First-principles data

| formula | space group | case | functional | remark | result | experiment |
|---|---|---|---|---|---|---|
| YInSi2O7 | C2 | -2% uniaxial strain along [001] | DFT-PBE | - | calculated smallest valence-to-conduction band gap at the same k-point 3.483 eV | - |
| Nb5CN4 | R-3m | at 6 GPa | DFT (r2SCAN) | - | average DOS within approximately ±0.2 eV of the Fermi level 0.394 states/eV per atom | - |
| MoNbTi2O8 | C2/m | -3% biaxial strain in the (010) plane | DFT-PBEsol | - | average DOS within approximately ±0.4 eV of the Fermi level 0.426 states/eV per atom; spin polarization P close to the Fermi level 24.93 %; maximum atom-resolved spin moment 1.449 Bohr magnetons; strain energy 22.87 meV/atom; mean in-plane stress (negative in compression) -10.99 GPa | - |
| cubic KCdF3 | - | - | DFT-PBEsol | - | G_VRH 21.95 GPa; Young's modulus (Voigt–Reuss–Hill average) 59.07 GPa; elastic stiffness constant C11 122.2 GPa; elastic stiffness constant C12 34.40 GPa; elastic stiffness constant C44 13.26 GPa | - |
| InAl5P6 | Cm | -1% uniaxial strain along [010] | PET-OMAD-S (machine-learned potential) | - | volume 21.1 A^3/atom | - |
| ordered Sc0.5In0.5N | P4/mmm | - | PET-OMat-S (machine-learned potential) | - | G_VRH 111.2 GPa; Young's modulus (Voigt–Reuss–Hill average) 275.9 GPa; elastic stiffness constant C11 356.8 GPa; elastic stiffness constant C12 66.42 GPa; elastic stiffness constant C13 119.5 GPa; elastic stiffness constant C33 271.6 GPa | - |
| FeCo3 | Cmmm | +2.4% biaxial strain in the (001) plane, other dimensions held | DFT (LDA) | - | average DOS within approximately ±0.2 eV of the Fermi level 1.587 states/eV per atom; average electron speed at the Fermi level 2.227 10⁵ m/s; spin polarization P close to the Fermi level -5.94 %; maximum atom-resolved spin moment 2.015 Bohr magnetons; strain energy 13.02 meV/atom; mean in-plane stress (negative in compression) 8.984 GPa | - |
| NaInCl4 | R-3m | - | HSE06@PBE | - | calculated band gap 2.96 eV | - |
| Cd2PI | R3m | -1% biaxial strain in the (0001) plane | PBE+D3(BJ) | - | strain energy 2.233 meV/atom; mean in-plane stress (negative in compression) -1.005 GPa | - |
| ordered Si0.5Ge0.5O2 | Cmmm | - | DFT-PBE | - | G_VRH 154.9 GPa; Young's modulus (Voigt–Reuss–Hill average) 379.2 GPa; isotropic Poisson ratio (VRH) 0.224; polycrystalline longitudinal sound velocity 9.239 km s⁻¹; polycrystalline transverse sound velocity 5.508 km s⁻¹ | - |
| Al7N2P3As2 | Cm | - | DFT-PBEsol | doubtful | electron effective mass 0.31 m_0 | - |
| KLaMnO4 | P4/nmm | - | PBE+U | - | lattice parameter a 3.840 Å; unit-cell edge length c 13.32 Å | - |
| zincblende GaN | F-43m | -1.2% biaxial strain in the (001) plane | CHGNet 0.3.0 (machine-learned potential) | - | strain energy 2.161 meV/atom; mean in-plane stress (negative in compression) -2.320 GPa | - |
| NiO | Fm-3m | - | DFT (r2SCAN) | not the ground state | volume 9.2 A^3/atom | volume = 9.08 Å³/atom (diffraction) |
| 1T-HfSe2 | P-3m1 | +1% biaxial strain in the (0001) plane, other dimensions held | PBE+D3(BJ) | without LO-TO splitting | highest optical phonon frequency at Γ 215 cm^-1 | - |
| ZrHfSiO6 | P2 | +4.5% uniaxial strain along [010] | DFT-PBEsol | - | lattice parameter a 5.599 Å; cell parameter along the b axis 6.673 Å; unit-cell edge length c 5.625 Å; D_calc 3.501 g/cc; mean nearest-neighbour distance 1.770 Å; distance from silicon to the closest atom in its first coordination shell 1.634 Å | - |